First-principles data

Sr2ZnN2 in I4/mmm (at 10 GPa) was studied in PET-OMat-S (machine-learned potential), where its κ_l,avg (300 K) equals 10.24 W/(m K), its 300 K lattice thermal conductivity (LTC) transverse to the c axis equals 9.371 W/(m K), its κ_ph ∥ c at room temperature equals 11.98 W/(m K) and its mean κ_lat of the monoisotopic crystal at room temperature equals 10.61 W/(m K). gray antimony (Sb) (-1% (0001) biaxial strain) was studied in PET-OMAD-S (machine-learned potential), where its volume equals 29.5 Å³/atom. In experiments on unstrained Sb (R-3m), the volume is 30.20 Å³/atom (diffraction). beta-BaCu2S2 (-1.5% (001) biaxial strain) was studied in DFT (PBEsol) (remark: doubtful), where its perpendicular strain ε_⊥ along the (001) normal equals 1.307 %. Within DFT (PBEsol), ordered MoAs0.5P0.5 in P-6m2 (in the Ta2AsP lattice) is found to have a mean nearest-neighbour (NN) spacing of 2.532 Å and an average Mo-site bond length (6 nearest neighbors) of 2.561 Å. KF in Fm-3m was studied in DFT (PBE), where its Hill shear modulus equals 16.76 GPa, its Hill Young's modulus E_H equals 42.30 GPa, its C11 equals 60.69 GPa, its C12 equals 14.04 GPa, its C44 equals 13.40 GPa and its ν (Hill average) equals 0.262. Measurements on it find a shear modulus of 16.7 GPa (NaCl structure, polycrystal, 298 K, Voigt-Reuss-Hill average of single-crystal constants, from single-crystal elastic constants), a Young's modulus of 41 GPa, a C11 of 64.8 GPa (NaCl type, single crystal, 300 K, adiabatic), a C12 of 14.6 GPa (NaCl structure, single crystal, 298 K, adiabatic, ultrasonic), a C44 of 12.52 GPa (single crystal, 300 K) and a Poisson's ratio of 0.275 (rock salt, 295 K, Hill average of single-crystal constants, ultrasonic pulse). Within HSE03, LaScO3 in P-6m2 (in the LaLuO3 lattice) is found to have a calculated minimum direct band gap of 3.038 eV. In experiments on unstrained LaScO3 (Pnma), the band gap is 6.0 eV (onset of optical conductivity). Within rSCAN, rhombohedral Al4C3 in R-3m (-1.6% biaxial strain in the (0001) plane) is found to have a calculated band gap E_g of 1.63 eV. Experimentally, unstrained Al4C3 (R-3m) has a band gap of 3.0 eV (approximate value). Within DFT (r2SCAN), ordered Li2Se0.75S0.25 in Pm-3m is found to have a calculated band gap E_g of 3.48 eV. Within GFN1-xTB (tight binding), zinc blende GaP in F-43m ((111) biaxial strain, ε_∥ = -3%, ε_⊥ = 0) is found to have an E_strained − E_unstrained of 23.25 meV per atom and an average in-plane stress (tensile positive) of -5.915 GPa. rock-salt TaC in Fm-3m (at 4 GPa) was studied in DFT (PBEsol), where its C44 equals 185.0 GPa, its ν (Hill average) equals 0.234, its v_L (polycrystal) equals 6.764 km/s, its S-wave velocity of the polycrystalline material equals 3.987 km/s and its Debye temperature Θ_D from the average sound velocity equals 594.8 K. In the lab, TaC (B1, Fm-3m) at ambient pressure shows a C44 of 153 GPa (single crystal, ultrasonics). In the lab, TaC (Fm-3m) at ambient pressure shows a Poisson's ratio of 0.24 (298 K). In the lab, TaC (NaCl type, Fm-3m) at ambient pressure shows a Debye temperature of 459 K (298 K, diffraction, X-ray Debye-Waller factors). zinc-blende ZnS in F-43m (+3% uniaxial strain along [001]) was studied in GW (G0W0 from PBE), where its calculated band gap E_g equals 3.27 eV. Experimentally, unstrained ZnS (sphalerite, F-43m) has a band gap of 3.6 eV. Within DFT (PBE), SrGaSnH in P3m1 ((0001) biaxial strain, ε_∥ = +1.6%, ε_⊥ = 0) is found to have an E_strained − E_unstrained of 4.266 meV per atom and an average in-plane stress (tensile positive) of 1.894 GPa.